diamond-cubic Ge by GFN1-xTB (tight binding) → Vickers hardness (empirical estimate) 5.097 GPa, longitudinal speed of sound in a polycrystal 4.810 km/s, transverse speed of sound in a polycrystal 2.612 km/s, elastic Debye temperature 299.2 K; vs observed: Knoop hardness = 780 kgf/mm², or 7.65 GPa (diamond, 300 K), longitudinal speed of sound = 5400 m/s, or 5.4 km/s, transverse speed of sound = 3.26 km/s, Debye temperature = 374 K
Co6VTa (space group No. 187) by DFT-r2SCAN → density of states within about 0.2 eV of the Fermi level 0.803 states/eV per atom
ReMoS2Te2 (space group No. 187), P = 3 GPa by rev-vdW-DF2 → density of states within about 0.2 eV of the Fermi level 0.343 states/eV per atom
CoFe3 (space group No. 65), +1.5% uniaxial deformation along [001], cell otherwise fixed by DFT (LDA) → net moment 2.02 μB/atom; vs observed: unstrained CoFe3 (phase not stated): saturation moment per atom = 2.5 μB (approximate peak value of Fe-Co alloys near this composition)
Zn2CdMgTe4 (space group No. 6), -1.5% (001) biaxial strain by DFT-PBE → hole mass (harmonic mean over directions) 0.231 m_e, energy relative to the unstrained cell 3.375 meV/atom, mean in-plane stress, positive in tension -1.053 GPa
TaScLi2 (space group No. 25), -0.75% axial strain in the [100] direction by DFT-r2SCAN (remark: doubtful: the average over energy may be far from the value at the Fermi level itself, and can even change the other way) → density of states within about 0.2 eV of the Fermi level 0.696 states/eV per atom
CsCl-type LiAg by PET-MAD-S 1.6 (machine-learned potential) → volume 15.6 Å³/atom; vs observed: volume = 15.90 Å³/atom (diffraction)
3C-SiC (space group No. 216), -1% (001) biaxial strain by DFT-PBEsol → lowest optical phonon at the zone centre (negative if imaginary) 796.6 cm⁻¹, mean electronic relative permittivity 7.039, long-wavelength refractive index (mean over directions) 2.653, birefringence (extraordinary less ordinary index) 0.011; vs observed: unstrained SiC (3C, F-43m): electronic permittivity = 6.52 (index squared extrapolated to zero photon energy, refractive index extrapolation); unstrained SiC (6-layer polytype, P63mc): size of the birefringence = 0.043 (at 589 nm, Thibault's sodium-light value); unstrained SiC (β, F-43m): refractive index = 2.6525 (at 589 nm)